CdAlSbS [R3m] | r2SCAN+rVV10 | shear modulus 24 GPa | Young's modulus 64 GPa
LuVO3 perovskite | r2SCAN+U | shear modulus 95 GPa | Young's modulus 248 GPa
MgMnTi2O6 [R-3] | r2SCAN+U | shear modulus 81 GPa | Young's modulus 211 GPa
Th3AuC [Cmcm] | DFT-r2SCAN | shear modulus 35 GPa | Young's modulus 92 GPa
Cr3B4 [Immm] | DFT-PBEsol | shear modulus 224 GPa | Young's modulus 544 GPa
MoSeS [P-3m1] | r2SCAN+rVV10 | shear modulus 29 GPa | Young's modulus 74 GPa
Hf3TaGa2 [Fmm2] | DFT-r2SCAN | shear modulus 89 GPa | Young's modulus 221 GPa
B1 ZnO | DFT-r2SCAN | shear modulus 75 GPa | Young's modulus 198 GPa; vs expt.: ZnO (P63mc): Young's modulus 116 GPa (ceramic, 298 K, 1.8% porosity); ZnO (wurtzite, P63mc): shear modulus 46.3 GPa (single crystal, 298 K, Hill average from single-crystal constants, ultrasonic pulse)
D022 TiAl3 [I4/mmm] | DFT-r2SCAN | shear modulus 98 GPa | Young's modulus 228 GPa; vs expt.: shear modulus 93 GPa (tI8, polycrystal, average of single-crystal constants), Young's modulus 220 GPa (nanoindentation)
CaB2C6 [Fmm2] | r2SCAN+rVV10 | shear modulus 89 GPa | Young's modulus 221 GPa
V3O5 [P2/c] | r2SCAN+U | shear modulus 94 GPa | Young's modulus 245 GPa
Rb4H4Te2O10·10H2O [P-1] | r2SCAN+rVV10 | shear modulus 11 GPa | Young's modulus 30 GPa
GdMg5Sb4 [P-3m1] | DFT-r2SCAN | shear modulus 18 GPa | Young's modulus 48 GPa
Sr2BN2Br [R-3m] | DFT-r2SCAN | shear modulus 17 GPa | Young's modulus 47 GPa
CuCd2AlTe4 [I-42m] | r2SCAN+rVV10 | shear modulus 18 GPa | Young's modulus 49 GPa
wurtzite ZnSe | DFT-r2SCAN | shear modulus 30 GPa | Young's modulus 77 GPa; vs expt.: ZnSe (F-43m): shear modulus 29.1 GPa, Young's modulus 70.3 GPa (polycrystal, CVD)
TiV2C2 [Immm] | DFT-r2SCAN | shear modulus 149 GPa | Young's modulus 363 GPa
SrCaSn [Pnma] | DFT-r2SCAN | shear modulus 22 GPa | Young's modulus 53 GPa
NaPF6 [Fm-3m] | DFT-r2SCAN | shear modulus 11 GPa | Young's modulus 29 GPa
Mg8Mn3O11 [R-3m] | r2SCAN+U | shear modulus 110 GPa | Young's modulus 270 GPa
serrabrancaite (MnPO4·H2O) | r2SCAN+U | shear modulus 40 GPa | Young's modulus 102 GPa
Hf6Fe5Cu [Immm] | DFT-r2SCAN | shear modulus 74 GPa | Young's modulus 191 GPa
Zr3S [P42/n] | DFT-r2SCAN | shear modulus 61 GPa | Young's modulus 157 GPa
K2HgSiTe4 [I-42m] | r2SCAN+rVV10 | shear modulus 12 GPa | Young's modulus 31 GPa